tetragonal ZrAl3 | r2SCAN-L | formation energy -0.5 eV/atom; vs measured: formation enthalpy = -206.4 kJ/mol, or -0.5348 eV/atom (D023 tetragonal (tI16), 298 K, solution calorimetry in liquid Al)